Computed values

crystal & symmetry & system & functional & remark & result & measured \\
\hline
CaAlBr6 & Fm-3m & - & DFT (PBEsol) & - & density of states within about 0.2 eV of the Fermi energy 0.910 states/eV per atom & - \\
tetragonal FeO$_{4}$ & I$\bar{4}$2m & - & rev-vdW-DF2 & - & Hill-averaged shear modulus G$_{H}$ 5.28 GPa; VRH Young's modulus 13.94 GPa; elastic stiffness coefficient c$_{11}$ 27.54 GPa; elastic stiffness coefficient c$_{12}$ 1.78 GPa; elastic stiffness coefficient c$_{13}$ 8.04 GPa & - \\
orthorhombic ordered In$_{0.8}$Ga$_{0.2}$P$_{0.8}$Sb$_{0.2}$ & Imm2 & - & DFT (PBEsol) & without LO-TO splitting & top zone-centre optical mode 325 cm-1 & - \\
tetragonal Pt$_{7}$Ta & I4/mmm & - & PET-OMat-S (machine-learned potential) & without LO-TO splitting & top zone-centre optical mode 174 cm-1 & - \\
monoclinic ordered Al$_{0.5}$In$_{0.5}$N & P2$_{1}$/m & - & rev-vdW-DF2 & - & density of states within about 0.2 eV of the Fermi energy 0.201 states/eV per atom & - \\
S & I4/mmm & at 2 GPa & r2SCAN+D3(BJ) & - & frequency of the lowest Γ-point optical mode (negative values denote imaginary frequencies) 199.5 cm-1 & - \\
α-ditin pyrophosphate & - & - & DFT (PBEsol) & - & directional harmonic mean hole mass ⟨1/m$_{h}$*⟩⁻¹ 1.119 mₑ & - \\
tetragonal SnGaYSi & P4/mmm & (110) in-plane biaxial strain of +1% & r2SCAN meta-GGA & doubtful & density of states within about 0.2 eV of the Fermi energy 0.372 states/eV per atom & - \\
ScCuPb & P-62m & +1.6% biaxial strain in the (10-10) plane, other dimensions held & r2SCAN meta-GGA & - & density of states within about 0.2 eV of the Fermi energy 0.188 states/eV per atom; ΔE vs. the undeformed cell 5.737 meV per atom; direction-averaged in-plane stress σ$_{ip}$ (positive for tension) 2.997 GPa & - \\
orthorhombic Tl$_{6}$Co$_{5}$Mn & Cmmm & - & r2SCAN meta-GGA & - & magnetic moment 0.93 μB/atom & - \\
natrochalcite-type RbH$_{3}$Cu$_{2}$S$_{2}$O$_{10}$ & - & - & SevenNet-0 (machine-learned potential) & not the ground state & cell volume per atom 11.8 Å³ per atom & - \\
TiWRu3Al3 & Pmm2 & - & HSE06 hybrid DFT & - & theoretical energy gap 0.00 eV & - \\
tetragonal AlIrTcTa & P4$_{2}$/mmc & - & PET-MAD-S 1.6 (machine-learned potential) & - & cell volume per atom 14.8 Å³ per atom & - \\
tetragonal LuLaP$_{2}$ & P4/mmm & - & DFT (PBEsol) & - & compression modulus 83 GPa & - \\
TiZr3S4Se4 & P3m1 & -1% uniaxial strain along [1-100] & rev-vdW-DF2 & - & cell volume per atom 22.8 Å³ per atom & - \\
hexagonal Fe$_{6}$HfGe$_{6}$ & P6/mmm & (10$\bar{1}$0) in-plane biaxial strain of -2.4% & PET-OMat-S (machine-learned potential) & - & cell volume per atom 13.3 Å³ per atom & unstrained Fe6HfGe6 (P6/mmm): volume = 13.47 Å³/atom (diffraction) \\
CaPdAgSn2 & F222 & F222 order & DFT (PBEsol) & - & density of states within about 0.4 eV of the Fermi energy 0.447 states/eV per atom; E − E(I$\bar{4}$m2 ordering) -9.089 meV per atom & - \\
monoclinic ordered Hf$_{0.5}$Zr$_{0.25}$Ti$_{0.25}$N & C2/m & -2% axial strain in the [100] direction & r2SCAN meta-GGA & - & density of states within about 0.2 eV of the Fermi energy 0.355 states/eV per atom; ΔE vs. the undeformed cell 5.354 meV per atom; applied uniaxial stress (σ > 0 for tension) -7.445 GPa & - \\
Ni3Tl2SeS & R3m & - & MACE-MPA-0 (machine-learned potential) & - & Hill-averaged shear modulus G$_{H}$ 17.29 GPa; VRH Young's modulus 44.00 GPa; elastic stiffness coefficient c$_{11}$ 70.54 GPa; elastic stiffness coefficient c$_{12}$ 33.02 GPa; elastic stiffness coefficient c$_{13}$ 20.48 GPa; elastic stiffness coefficient c$_{33}$ 31.95 GPa & - \\
CoCu & Amm2 & - & r2SCAN meta-GGA & doubtful: it includes the strain energy of another functional's geometry & E$_{f}$ 0.11 eV per atom & - \\
tetragonal IrPt$_{9}$Mg$_{2}$ & P4/mmm & - & DFT (PBEsol) & - & frequency of the lowest Γ-point optical mode (negative values denote imaginary frequencies) 57.56 cm-1 & - \\
Cs2AgCl & Cmcm & - & DFT (PBEsol) & - & theoretical energy gap 0.00 eV & - \\
tetragonal AlRh$_{2}$W & P4/mmm & (100) in-plane biaxial strain of -2% & DFT-LDA & - & density of states within about 0.2 eV of the Fermi energy 0.285 states/eV per atom; average v$_{F}$ 6.423 10⁵ m/s; ΔE vs. the undeformed cell 19.88 meV per atom; direction-averaged in-plane stress σ$_{ip}$ (positive for tension) -12.02 GPa & - \\
rhombohedral SnSi$_{8}$C & R3m & -2.4% axial strain in the [11$\bar{2}$0] direction & DFT (PBEsol) & - & cell volume per atom 19.0 Å³ per atom & - \\
orthorhombic barium metatitanate & Amm2 & - & r2SCAN meta-GGA & - & cell volume per atom 13.0 Å³ per atom & volume = 12.87 Å³/atom (diffraction) \\
hexagonal Cu$_{2}$Co$_{3}$Ba & P6/mmm & - & r2SCAN meta-GGA & - & cell volume per atom 16.0 Å³ per atom & - \\
rhombohedral GaMg$_{2}$N & R$\bar{3}$m & - & PET-OMat-S (machine-learned potential) & - & E$_{f}$ -0.47 eV per atom & - \\
β-plumbous oxide & Pbcm & uniaxial strain ∥ [001]: +1.6%, transverse dimensions constant & r2SCAN+D3(BJ) & - & theoretical energy gap 2.44 eV & unstrained PbO (β-PbO massicot, orthorhombic, Pbcm): band gap = 2.7 eV \\
Ag2SbGaTe4 & C2 & - & r2SCAN meta-GGA & - & cell volume per atom 34.0 Å³ per atom & - \\
rhombohedral Cu$_{3}$TeS$_{3}$F & R3m & - & DFT (PBEsol) & - & Hill-averaged shear modulus G$_{H}$ 17.86 GPa; VRH Young's modulus 49.46 GPa; elastic stiffness coefficient c$_{11}$ 107.9 GPa; elastic stiffness coefficient c$_{12}$ 52.50 GPa; elastic stiffness coefficient c$_{13}$ 52.46 GPa & - \\
Nb5CN4 & R-3m & at 15 GPa & DFT (PBEsol) & - & density of states within about 0.2 eV of the Fermi energy 0.414 states/eV per atom & - \\
tetragonal OsMn$_{3}$Y$_{2}$Si$_{4}$ & P$\bar{4}$m2 & - & HSE06 hybrid DFT & - & magnetic moment 1.12 μB/atom & - \\